Task: estimate the MS2 result for KF [Fm-3m].
Answer: mean atomic volume 19.1 Å3/atom
In the lab, KF (Fm-3m) shows a volume of 19.11 Å³/atom (diffraction).

Task: estimate the PBEsol result for Sr2CaF6 [Immm] (at 10 GPa).
Answer: mean atomic volume 13.5 Å3/atom

Q: What does r2SCAN give for 6H-FeCsF3?
A: The maximum atom-resolved spin moment is 3.710 μB.

Task: estimate the r2SCAN result for cubic GaSb.
Answer: electron effective mass m* 0.03 m_e
When it is measured, the electron mass is 0.042 m_e.

Task: estimate the SevenNet-0 (machine-learned potential) result for In2BAs3 [P3m1].
Answer: VRH shear modulus G 15.73 GPa, Young's modulus (Voigt–Reuss–Hill average) 43.18 GPa, elastic modulus C11 75.29 GPa, elastic modulus C12 45.32 GPa, elastic modulus C13 42.28 GPa and elastic modulus C33 99.46 GPa

Task: estimate the MS2 result for WS3 [No. 130] (pressurized to 1.5 GPa).
Answer: theoretical band gap 0.87 eV

Q: What does MACE-MPA-0 (machine-learned potential) give for Y2PTe2Se [No. 164]?
A: The VRH shear modulus G is 26.79 GPa, the Young's modulus (Voigt–Reuss–Hill average) is 70.46 GPa, the elastic modulus C11 is 90.49 GPa, the elastic modulus C12 is 37.21 GPa, the elastic modulus C13 is 55.90 GPa and the elastic modulus C33 is 101.2 GPa.

Task: estimate the PBEsol result for Ga3In3N4As2 [No. 8] (ε_biax = +3% in the (001) plane, all other strains zero).
Answer: theoretical band gap 0.00 eV

Task: estimate the PBE result for Ge3C [No. 160].
Answer: bulk modulus B0 82 GPa

Q: What does WC give for YSc3BN5 [No. 160] (remark: doubtful: it includes the strain energy of another functional's geometry)?
A: The formation energy from the elements is -1.50 eV/atom.

Q: What does LDA give for α-Si3N4 (+2% (0001) biaxial strain)?
A: The theoretical band gap is 4.11 eV.
Measurements on unstrained Si3N4 (P31c) find an optical gap of 5.6 eV (powder, diffuse reflectance edge).

Q: What does PBEsol give for In2GaAlO6 [P-6m2] (+1.5% uniaxial strain along [0001]) (remark: without LO-TO splitting)?
A: The highest Γ-point phonon frequency is 692 cm^-1.

Task: estimate the MACE-MPA-0 (machine-learned potential) result for Ta4AsBr [No. 99].
Answer: elastic modulus C11 142.7 GPa, elastic modulus C12 33.63 GPa, elastic modulus C13 6.78 GPa, elastic modulus C33 12.48 GPa and elastic modulus C44 -0.84 GPa

Q: What does PW91 give for GaVMg14 [No. 38]?
A: The average DOS within approximately ±0.4 eV of the Fermi level is 0.474 states/eV per atom, the spin polarization around the Fermi energy is 8.67 % and the maximum atom-resolved spin moment is 2.861 μB.

Task: estimate the rev-vdW-DF2 result for SiC [No. 156].
Answer: average DOS within approximately ±0.2 eV of the Fermi level 0.176 states/eV per atom

Task: estimate the PBEsol result for In6As5Sb [P3m1] (-3% biaxial strain in the (11-20) plane).
Answer: mean atomic volume 28.2 Å3/atom

Task: estimate the r2SCAN result for Fe2Rb2Si2O7 [No. 162].
Answer: magnetization M 0.61 μB/atom

Task: estimate the PBEsol result for MoWSn2S8 [No. 25].
Answer: average DOS within approximately ±0.4 eV of the Fermi level 0.327 states/eV per atom

Task: estimate the PBEsol result for SnCdPSb [No. 160] (pressurized to 2 GPa).
Answer: unit cell dimension a 4.317 angstrom, lattice parameter c 21.43 angstrom, mass per unit volume 5.530 g/cm^3, mean distance to the closest neighbouring atom 2.589 angstrom, shortest P–neighbor distance in the first coordination shell 2.514 angstrom and first-shell P bond distance (max.) 2.637 angstrom

Task: estimate the MACE-MPA-0+D3(BJ) (machine-learned potential) result for Mo2Ta2O11 [No. 166] (pressurized to 2 GPa) (remark: without LO-TO splitting).
Answer: highest Γ-point phonon frequency 1027 cm^-1

Q: What does r2SCAN+rVV10 give for PbCaF4 [No. 166] (remark: doubtful: it includes the strain energy of another functional's geometry)?
A: The formation energy from the elements is -3.47 eV/atom.

Q: What does LDA give for rock-salt HfN [Fm-3m]?
A: The formation energy from the elements is -2.15 eV/atom.
Experimentally, HfN (Fm-3m) has a formation enthalpy of -369 kJ/mol (cubic, 298 K).

Q: What does LDA give for TlCuO [Cmcm]?
A: The mean atomic volume is 16.4 Å3/atom.

Task: estimate the r2SCAN result for FeScLa2O6 [No. 123] (remark: doubtful: it includes the strain energy of another functional's geometry).
Answer: formation energy from the elements -3.16 eV/atom

Task: estimate the r2SCAN result for Mo3Si5C8 [P3m1] (+1.5% biaxial strain in the (0001) plane, other dimensions held).
Answer: average DOS within approximately ±0.4 eV of the Fermi level 0.391 states/eV per atom, ΔE vs. the undeformed cell 7.985 meV atom⁻¹ and average in-plane normal stress (+ tensile, − compressive) 7.577 GPa

Task: estimate the PBEsol result for Sn2Ge5Si5 [No. 1] (+2.25% [010]/[001] shear strain) (remark: doubtful: it relaxed to a cell whose proportions differ from the given one's by over 8%).
Answer: theoretical band gap 0.00 eV

Q: What does MACE-MPA-0 (machine-learned potential) give for TiSiO4 [No. 65]?
A: The bulk modulus B0 is 248 GPa.

Task: estimate the LDA result for ordered Al0.25In0.75As [No. 215].
Answer: mean atomic volume 26.1 Å3/atom

Q: What does r2SCAN give for VHfCu2O4 [No. 123]?
A: The average DOS within approximately ±0.2 eV of the Fermi level is 0.250 states/eV per atom, the spin polarization around the Fermi energy is 18.18 % and the maximum atom-resolved spin moment is 2.388 μB.

Task: estimate the PBEsol result for corundum-type In2O3 (+4.5% [1-100]/[0001] shear strain) (remark: doubtful).
Answer: direction-averaged optical dielectric constant 5.162 and long-wavelength refractive index n∞ averaged over polarisation directions 2.272
Measurements on unstrained In2O3 (Ia-3) find an electronic permittivity of 3.95 and a refractive index of 2.093 (at 589.3 nm, minimum-deviation prism).

Q: What does MS2 give for Cd2SbTaAs4 [No. 25] (using the Zn2SbTaAs4 cell parameters) (remark: doubtful)?
A: The average DOS within approximately ±0.2 eV of the Fermi level is 0.246 states/eV per atom.

Q: What does PET-MAD-S 1.6 (machine-learned potential) give for TaSi3C2Ge2 [P3m1]?
A: The lowest zone-center optical phonon frequency (negative if imaginary) is 40.17 cm^-1.